r2SCAN+rVV10 gives HfPdSi (Pnma) (remark: without LO-TO splitting) a highest-frequency Γ mode without LO–TO splitting of 369 cm⁻¹. PET-OMat-S (machine-learned potential) predicts that AlGa₃N₄ (P3m1, trigonal) (remark: without LO-TO splitting) has a highest-frequency Γ mode without LO–TO splitting of 747 cm⁻¹. DFT (PBEsol) predicts that cotunnite (PbCl2) (Pnma) (+3.6% biaxial strain in the (010) plane, other dimensions held) (remark: without LO-TO splitting) has a highest-frequency Γ mode without LO–TO splitting of 215 cm⁻¹. MACE-MPA-0 (machine-learned potential) gives InN₂Sc (P4/mmm, tetragonal) (remark: without LO-TO splitting) a highest-frequency Γ mode without LO–TO splitting of 467 cm⁻¹. SevenNet-0 (machine-learned potential) gives LaO₇Si₂Y (C2, monoclinic) (remark: without LO-TO splitting) a highest-frequency Γ mode without LO–TO splitting of 979 cm⁻¹. DFT (PBEsol) predicts that CuBi (P63/mmc) (+2.4% uniaxial strain along [1-100]) (remark: without LO-TO splitting) has a highest-frequency Γ mode without LO–TO splitting of 206 cm⁻¹. DFT (PBEsol) predicts that LuO₃Y (P3m1, trigonal) (+2.4% [0001] uniaxial strain) (remark: without LO-TO splitting) has a highest-frequency Γ mode without LO–TO splitting of 526 cm⁻¹. WC gives tetragonal ZrOS (P4/nmm) (remark: without LO-TO splitting) a highest-frequency Γ mode without LO–TO splitting of 569 cm⁻¹. Tersoff (force field) gives zincblende GeSi (remark: without LO-TO splitting) a highest-frequency Γ mode without LO–TO splitting of 447 cm⁻¹. In experiments on Si0.5Ge0.5 (diamond-type random alloy, Fd-3m), the highest zone-centre phonon is 490 cm⁻¹ (film, 300 K, Raman scattering). DFT (PBE) predicts that α-PbO2-type GeO2 (Pbcn) (remark: without LO-TO splitting) has a highest-frequency Γ mode without LO–TO splitting of 753 cm⁻¹. When GeO2 (rutile, P42/mnm) is measured, the highest zone-centre phonon is 870 cm⁻¹ (single crystal, nonpolarized backscattering Raman). SevenNet-0 (machine-learned potential) predicts that S₈Ti₂VZr (P2/m, monoclinic) (remark: without LO-TO splitting) has a highest-frequency Γ mode without LO–TO splitting of 395 cm⁻¹. MACE-MPA-0 (machine-learned potential) predicts that AgMo (R-3m, rhombohedral) (remark: without LO-TO splitting) has a highest-frequency Γ mode without LO–TO splitting of 157 cm⁻¹. PET-OMat-S (machine-learned potential) predicts that Fe₆PdPt (P4/mmm, tetragonal) (remark: without LO-TO splitting) has a highest-frequency Γ mode without LO–TO splitting of 268 cm⁻¹. DFT (PBEsol) gives tetragonal perovskite O₃PbTi (+3.6% biaxial (100) strain at constant perpendicular cell length) (remark: without LO-TO splitting) a highest-frequency Γ mode without LO–TO splitting of 708 cm⁻¹. As measured, unstrained O3PbTi (tetragonal, P4mm) has a highest zone-centre phonon of 794 cm⁻¹ (single crystal, A1(LO3) mode, Raman). PET-OMAD-S (machine-learned potential) predicts that CdHgSTe (R3m, rhombohedral) ((0001) plane strained biaxially by -3%) (remark: without LO-TO splitting) has a highest-frequency Γ mode without LO–TO splitting of 262 cm⁻¹. DFT (PBE) predicts that MgSr (Pm-3m, cubic) (remark: without LO-TO splitting) has a highest-frequency Γ mode without LO–TO splitting of 164 cm⁻¹.